YbAuSb (P63mc): calculated and measured properties

### Lattice constant c
| source | value | notes |
|---|---|---|
| lab | 7.995 Å | diffraction |
| lab | 7.729 Å | diffraction |
| r²SCAN | 7.653 Å | calculated |

### Volume
| source | value | notes |
|---|---|---|
| lab | 23.99 Å³/atom | diffraction |
| lab | 22.87 Å³/atom | diffraction |
| r²SCAN | 24.08 Å³/atom | calculated |
| r2SCAN+rVV10 | 23.56 Å³/atom | calculated |
| PBEsol | 23.16 Å³/atom | calculated |
| SevenNet-l3i5 (machine-learned potential) | 24.52 Å³/atom | calculated |

### Lattice constant a
| source | value | notes |
|---|---|---|
| lab | 4.637 Å | diffraction |
| r²SCAN | 4.669 Å | calculated |